{"compound": "Ag₂Cu₃PdSn₂", "space_group": "Pm", "method": "PET-OMAD-S (machine-learned potential)", "shear modulus (Hill average) [GPa]": 38.97, "Young's modulus (Hill average) [GPa]": 105.1, "Poisson's ratio (Hill average)": 0.349, "longitudinal speed of sound in a polycrystal [km/s]": 4.092, "transverse speed of sound in a polycrystal [km/s]": 1.973, "elastic Debye temperature [K]": 264.5}
{"compound": "O₈Si₃Sn", "space_group": "C2", "method": "DFT-PBE", "shear modulus (Hill average) [GPa]": 23.47, "Young's modulus (Hill average) [GPa]": 41.83, "Poisson's ratio (Hill average)": -0.109, "longitudinal speed of sound in a polycrystal [km/s]": 3.909, "transverse speed of sound in a polycrystal [km/s]": 2.897}
{"compound": "NbWCr2N2", "space_group": "P4/nmm", "system": "-1.5% biaxial strain in the (100) plane", "method": "MACE-MPA-0 (machine-learned potential)", "volume [Å³ per atom]": 10.8}
{"compound": "GeHfS₈Zr₂", "space_group": "Pmm2", "method": "RPBE", "remark": "doubtful: it includes the strain energy of another functional's geometry", "energy of formation [eV per atom]": -1.12}
{"compound": "Co₆MoW", "space_group": "P4/mmm", "method": "DFT-PBE", "volume [Å³ per atom]": 11.6}
{"compound": "BaFe₂HfO₆", "space_group": "R32", "method": "WC", "remark": "not the ground state", "density of states within about 0.2 eV of the Fermi level [states/eV per atom]": 0.497, "spin polarisation near the Fermi level [%]": -51.87, "largest spin moment on one atom [μB]": 3.324}
{"compound": "pyrophanite (MnO₃Ti)", "space_group": "R-3", "system": "under uniaxial strain of +2% in the [0001] direction, other dimensions fixed", "method": "DFT-PBEsol", "hole mass (harmonic mean over directions) [m_e]": 2.293, "largest spin moment on one atom [μB]": 4.165, "energy relative to the unstrained cell [meV/atom]": 2.805, "uniaxial stress, positive in tension [GPa]": 4.767, "lab value": "unstrained MnO3Ti (I, R-3): ordered moment = 4.55 μB (for Mn, neutron diffraction)"}
{"compound": "CoNiPt", "space_group": "Imm2", "system": "uniaxial strain ∥ [100]: -0.75%", "method": "CHGNet 0.3.0 (machine-learned potential)", "energy relative to the unstrained cell [meV/atom]": 0.445, "uniaxial stress, positive in tension [GPa]": -1.415}
{"compound": "AlBNP", "space_group": "P3m1", "system": "+2% biaxial strain parallel to (0001)", "method": "DFT-PBE", "lattice constant a [Å]": 3.237, "lattice constant c [Å]": 5.301, "density [g/cm³]": 2.858, "mean distance to the nearest neighbour [Å]": 1.791, "shortest distance from P to its first shell of neighbours [Å]": 2.013, "longest distance from P to its first shell of neighbours [Å]": 2.013}
{"compound": "Li₂S", "space_group": "Pn-3m", "method": "DFT-PBE", "theoretical band gap [eV]": 2.96}
{"compound": "P₂PdZr", "space_group": "P4/nmm", "method": "DFT-PBEsol", "density of states within about 0.2 eV of the Fermi level [states/eV per atom]": 0.528}
{"compound": "N₃NbTiV", "space_group": "P-6m2", "system": "P-6m2-ordered, unlike-pair fraction 14%", "method": "DFT-PBE", "theoretical band gap [eV]": 0.00}
{"compound": "CdZn", "space_group": "P-6m2", "method": "DFT-PBEsol", "density of states within about 0.2 eV of the Fermi level [states/eV per atom]": 0.271, "mean Fermi velocity [10⁵ m/s]": 12.70}
{"compound": "LuTaO4", "space_group": "Pc", "method": "DFT-PBEsol", "transverse speed of sound in a polycrystal [km/s]": 2.691, "elastic Debye temperature [K]": 390.9}
{"compound": "AsIn₂P", "space_group": "R3m", "method": "PBE+D3(BJ)", "energy of formation [eV per atom]": -0.17}
{"compound": "MoSeTe", "space_group": "P-6m2", "method": "DFT (LDA)", "remark": "doubtful", "mean electron mass [electron masses]": 0.46}
{"compound": "CdSe₂Zn", "space_group": "P3m1", "system": "at the lattice parameters of CdZnS₂", "method": "DFT-PBE", "remark": "without LO-TO splitting", "top optical phonon [cm⁻¹]": 267}
{"compound": "NbO₄Ti", "space_group": "P2₁/c", "method": "DFT-PBEsol", "net moment [μB per atom]": 0.02}
{"compound": "AsGa₂InN₂", "space_group": "I-4m2", "method": "WC", "density of states within about 0.2 eV of the Fermi level [states/eV per atom]": 0.137}
{"compound": "NbZr3O8", "space_group": "Pmm2", "method": "SevenNet-l3i5 (machine-learned potential)", "lowest optical phonon at the zone centre (negative if imaginary) [cm⁻¹]": 69.97}
{"compound": "Co₁₂Eu₂Ni₅", "space_group": "R-3m", "method": "PBE+U", "volume [Å³ per atom]": 13.0}
{"compound": "Al₆CoCu₃", "space_group": "P3m1", "method": "DFT-PBE", "net moment [μB per atom]": 0.00}
{"compound": "Ba3Cd2Sb4", "space_group": "C2/m", "system": "+2% uniaxial strain along [010]", "method": "WC", "volume [Å³ per atom]": 33.9, "lab value": "unstrained Ba3Cd2Sb4 (C2/m): volume = 34.31 Å³/atom (120 K, diffraction)"}
{"compound": "clinocervantite (O₂Sb)", "method": "DFT-PBEsol", "theoretical smallest direct gap [eV]": 2.277, "lab value": "O2Sb (Pna21): band gap = 3.26 eV (powder, UV-vis absorption at room temperature)"}
{"compound": "CNNb₂", "space_group": "P4/mmm", "method": "DFT-r2SCAN", "density [g/cm³]": 8.004, "mean distance to the nearest neighbour [Å]": 2.221}
{"compound": "α-B₂Mo", "space_group": "P6/mmm", "system": "-3% biaxial strain parallel to (0001)", "method": "DFT-PBEsol", "lattice constant a [Å]": 2.926, "lattice constant c [Å]": 3.380, "density [g/cm³]": 7.791, "mean distance to the nearest neighbour [Å]": 1.923, "shortest distance from B to its first shell of neighbours [Å]": 1.689, "longest distance from B to its first shell of neighbours [Å]": 1.689, "lab value": "unstrained B2Mo (AlB2 (C32) type, P6/mmm): a = 3.05 Å (boron-deficient, near 70 at.% B, X-ray diffraction); unstrained B2Mo (hexagonal, P6/mmm): density = 7.78 g/cm³ (theoretical density)"}
{"compound": "BaCd2Sb2", "space_group": "P-3m1", "system": "on the lattice of BaCd2As2", "method": "DFT-r2SCAN", "shear modulus (Hill average) [GPa]": 13.89, "Young's modulus (Hill average) [GPa]": 39.43, "elastic constant C11 [GPa]": 124.0, "elastic constant C12 [GPa]": 68.97, "elastic constant C13 [GPa]": 59.84}
{"compound": "Ba₄SSe₃", "space_group": "Pm-3m", "method": "LAK", "bulk modulus [GPa]": 41}
{"compound": "Li6CoAs2", "space_group": "P-62m", "method": "DFT-PBEsol", "density [g/cm³]": 3.222, "mean distance to the nearest neighbour [Å]": 2.634, "lattice constant a [Å]": 7.433, "lattice constant c [Å]": 2.698, "mean distance from the As site to its 11 nearest neighbours [Å]": 2.695}
{"compound": "Ba2FeNbO6", "space_group": "P4/mmm", "system": "-2% biaxial strain in the (110) plane", "method": "r2SCAN+rVV10", "remark": "not the ground state", "net moment [μB per atom]": 0.47}
{"compound": "Hf2Zr3SiCN3", "space_group": "Imm2", "method": "PET-MAD-S 1.6 (machine-learned potential)", "energy of formation [eV per atom]": -1.38}
{"compound": "GdInN₂", "space_group": "R-3m", "system": "+1% biaxial strain parallel to (0001)", "method": "DFT-PBE", "lattice constant a [Å]": 3.518, "lattice constant c [Å]": 16.16, "density [g/cm³]": 8.632, "mean distance to the nearest neighbour [Å]": 2.433, "shortest distance from N to its first shell of neighbours [Å]": 2.429, "longest distance from N to its first shell of neighbours [Å]": 2.445}